Computed values

When ordered Cd0.6Zn0.4S (No. 119) is calculated with DFT-PBEsol, the cell volume per atom is 22.4 Å^3/atom.
When Sr6ZrO8 (No. 225) is calculated with PET-OMAD-S (machine-learned potential), the cell volume per atom is 17.0 Å^3/atom.
We ran DFT (r2SCAN) on Ba2SiO4 (No. 139) and found that its cell volume per atom is 14.0 Å^3/atom. As measured, Ba2SiO4 (Pnma) has a volume of 15.84 Å³/atom (diffraction).
When WAu5 (No. 65) is calculated with PET-OMAD-S (machine-learned potential), the cell volume per atom is 16.7 Å^3/atom.